r²SCAN run on HgZnCs4Cl8 [Pm, #6] (remark: doubtful) finished: hole effective mass (harmonic mean over directions) = 1.341 mₑ
PBE run on Sn2CuAg [Pnnm, #58] finished: heat of formation = 0.03 eV per atom
r²SCAN run on Sn3Si2C [I-4m2, #119] finished: mean density of states in a window of roughly ±0.2 eV centred on E_F = 0.053 states/eV per atom
HSE06@PBE run on alpha-lithium nitride finished: computed band-gap energy = 2.08 eV [measured: band gap 2.18 eV (hexagonal alpha-Li3N, single crystal, optical measurement)]
GW (G₀W₀@PBE) run on Al4Ga2PAs5 [Cm, #8] finished: computed minimum direct band gap = 1.809 eV
PBE run on ZrHfS3O [Imma, #74], Imm2 order with 36% unlike pairs finished: V/N = 19.9 Å3/atom
SCAN run on Al3NPAs [Imm2, #44] finished: m_e* = 0.20 mₑ
LDA run on Ni3CoTi4Si4 [Pm, #6], +2% biaxial strain in the (001) plane finished: V/N = 12.7 Å3/atom
PET-OMat-S (machine-learned potential) run on AuPO2 [R-3m, #166] (remark: without LO-TO splitting) finished: maximum zone-center phonon frequency (no LO-TO splitting) = 500 1/cm
PBEsol run on CoPdSi4 [R-3m, #166] finished: mass density = 5.491 g/cc, mean nearest-neighbour distance = 2.317 angstrom, a-axis length = 3.859 angstrom, c-axis length = 19.54 angstrom, mean Pd-site bond distance (CN = 8) = 2.465 angstrom
HSE06 run on InBNP [P3m1], -1.6% biaxial strain in the (0001) plane finished: computed minimum direct band gap = 0.647 eV
PBE run on Hf2CSi [R-3m], -1% biaxial strain in the (0001) plane finished: V/N = 15.5 Å3/atom
SevenNet-l3i5 (machine-learned potential) run on SnWNiBaO6 [F-43m, #216] finished: V/N = 13.3 Å3/atom
PBE run on SnMnCs2Te4 [Fddd, #70], +3.6% uniaxial strain along [010] finished: net magnetic moment μ = 0.62 Bohr magnetons per atom
PBEsol run on V2Ni [Fm-3m, #225] finished: minimum optical phonon frequency ω_min at the Γ point (imaginary modes negative) = 227.6 1/cm
PBE run on olivine magnesium orthosilicate, -0.75% uniaxial strain along [100] finished: computed minimum direct band gap = 4.671 eV [measured: unstrained Mg2SiO4 (forsterite, Pnma): band gap 8.8 eV (298 K, approximate value)]